{"compound": "BaZn₄GeAs₂", "space_group": "P4/mmm, #123", "method": "r²SCAN", "net magnetic moment μ [μB per atom]": 0.00}
{"compound": "CsN2", "space_group": "Immm", "method": "r²SCAN", "maximum atomic magnetic moment μ_max [Bohr magnetons]": 0.09, "magnetisation μ0M [T]": 0.00, "absolute DOS spin polarization at EF [%]": 0.00}
{"compound": "LaAsTe", "space_group": "Pnma, #62", "method": "HSE06", "computed minimum vertical gap between the valence and conduction bands [eV]": 0.49, "volumetric mass density [g/cm³]": 6.65, "formation energy ΔEcp relative to the most competing phases [meV per atom]": -51}
{"compound": "Fe₂Co₅", "space_group": "C2/m, #12", "method": "r²SCAN", "heat of formation [eV atom⁻¹]": -0.12}
{"compound": "β-TeI", "space_group": "C2/m, #12", "method": "HSE06", "computed bandgap energy [eV]": 1.33, "measured": "band gap 0.78 eV (β, single crystal, thermal gap from conductivity, electrical conductivity vs temperature)"}
{"compound": "Zn₂Fe₂OTe₃", "space_group": "P4̄m2, #115", "method": "r²SCAN", "incompressibility [GPa]": 59}
{"compound": "Gd₃ScO₆", "space_group": "Ia3̄, #206", "method": "HSE06", "computed minimum vertical gap between the valence and conduction bands [eV]": 4.93, "volumetric mass density [g/cm³]": 6.91, "formation energy ΔEcp relative to the most competing phases [meV per atom]": 44}
{"compound": "BaCa₂O₃", "space_group": "P3̄m1, #164", "method": "HSE06 with spin-orbit coupling", "computed bandgap energy [eV]": 3.84}
{"compound": "ordered Sb₂Te₁.₅Se₁.₅", "space_group": "R3m, #160", "method": "r²SCAN+rVV10", "G-modulus [GPa]": 20, "tensile modulus [GPa]": 51}
{"compound": "PbAs₂O₆(101̄2) surface", "space_group": "P3̄1m, #162", "method": "r²SCAN", "surface energy per unit area [J m-2]": 0.58}
{"compound": "Sr₆Co₃RuO₁₂", "space_group": "R32, #155", "method": "r²SCAN+U", "incompressibility [GPa]": 131}
{"compound": "CuVAs₂S₆", "space_group": "P1, #1", "method": "r²SCAN+rVV10", "computed bandgap energy [eV]": 0.46}
{"compound": "Ge₅Te₆", "space_group": "C2/m, #12", "system": "spin polarisation off", "method": "r²SCAN+D4", "volumetric mass density [g/cm³]": 6.31, "density of states at the Fermi level [per eV per atom]": 0.546}
{"compound": "BaCaGe", "space_group": "Pnma, #62", "method": "r²SCAN", "net magnetic moment μ [μB per atom]": 0.00}
{"compound": "Ruddlesden-Popper Sr₂MnO₄", "method": "r²SCAN", "incompressibility [GPa]": 139, "measured": "bulk modulus 129 GPa (layered perovskite, quoted from earlier high-pressure experiment)"}
{"compound": "orthorhombic Sr₂Si", "method": "HSE06", "computed minimum vertical gap between the valence and conduction bands [eV]": 0.82, "computed band-gap energy (incl. SOC) [eV]": 0.82}
{"compound": "SrPd₂In(201) surface", "space_group": "Pnma, #62", "method": "r²SCAN", "surface energy per unit area [J m-2]": 0.84}
{"compound": "Li₄MgGe(101̄3) surface", "space_group": "P6/mmm, #191", "method": "r²SCAN", "surface energy per unit area [J m-2]": 0.71}
{"compound": "Sc₆Fe₂In", "space_group": "Immm, #71", "method": "r²SCAN+DMFT at 600 K with a fixed double counting", "magnetic-ion contribution to the states at the poorer edge of the DMFT gap (0 if there is no gap or a wide band sets it) [%]": 0.00}
{"compound": "monoclinic Li₂SO₄", "method": "r²SCAN", "computed bandgap energy [eV]": 6.93}
{"compound": "Ca5Si2N6", "space_group": "C2/c", "method": "r²SCANh", "heat of formation [eV atom⁻¹]": -1.35}
{"compound": "SiSe", "space_group": "Pnma, #62", "method": "r²SCAN", "net magnetic moment μ [μB per atom]": 0.00}
{"compound": "rock-salt CsF", "space_group": "Fm-3m", "system": "no spin", "method": "r²SCAN", "G-modulus [GPa]": 10.7, "tensile modulus [GPa]": 28.2, "measured": "CsF (NaCl structure, Fm-3m): shear modulus 9.61 GPa (polycrystal, 298 K, Voigt-Reuss-Hill average of single-crystal constants, from single-crystal elastic constants), Young's modulus 25.41 GPa (polycrystal, 298 K, Voigt-Reuss-Hill average of single-crystal constants, from single-crystal elastic constants)"}
{"compound": "Zn₂V₃O₈", "space_group": "P6₃mc, #186", "method": "r²SCAN+U", "remark": "the magnetic order is undecided", "net magnetic moment μ [μB per atom]": 0.23}
{"compound": "LuCrO₄", "space_group": "I4₁/amd, #141", "system": "u: 10.0, double counting: following, kelvin: 600", "method": "r²SCAN+DMFT at 600 K with U = 10 eV", "magnetic-ion contribution to the states at the poorer edge of the DMFT gap (0 if there is no gap or a wide band sets it) [%]": 0.00}
{"compound": "SiAsTe₃(0001) surface", "space_group": "R3̄, #148", "method": "r²SCAN+rVV10", "IP [eV]": 4.99}
{"compound": "Na3Ca3AlAs4", "space_group": "P63mc", "method": "HSE06", "computed minimum vertical gap between the valence and conduction bands [eV]": 1.60, "volumetric mass density [g/cm³]": 3.10, "formation energy ΔEcp relative to the most competing phases [meV per atom]": -32}
{"compound": "TlCu₂NbS₄", "space_group": "Ama2, #40", "method": "r²SCANh", "heat of formation [eV atom⁻¹]": -0.79}
{"compound": "Sc5Bi4Se", "space_group": "I4/mmm", "system": "(110) surface", "method": "r²SCAN", "electron work function [eV]": 3.90}
{"compound": "BaSbO₂I", "space_group": "Cmcm, #63", "method": "r²SCAN", "volumetric mass density [g/cm³]": 5.58, "formation energy ΔEcp relative to the most competing phases [meV per atom]": -50, "atomization energy per atom [eV atom⁻¹]": 4.37}
{"compound": "ZrAuIn", "space_group": "F4̄3m, #216", "method": "r²SCAN", "computed bandgap energy [eV]": 0.60}
{"compound": "MnFe₆Co₅", "space_group": "Cmmm, #65", "method": "r²SCAN", "G-modulus [GPa]": 100, "tensile modulus [GPa]": 254}